| Crystal | Symmetry | Theory | ΔH_f [eV per atom] | observed |
|---|---|---|---|---|
| InNi3 | I4/mmm, No. 139 | MS-PBEl | -0.02 | InNi3 (P63/mmc): formation enthalpy -46.93 kJ/mol (298.15 K, experimental value quoted from Schmid) |
| HfSc2N3 | P-3m1, No. 164 | r²SCAN | -2.16 | - |
| ordered FrK3Te1.5Se0.5 | Fmm2, No. 42 | GGA-PBEsol | -0.97 | - |
| Na3Cl2Br | P-3m1, No. 164 | SevenNet-0+D3(BJ) (machine-learned potential) | -1.94 | - |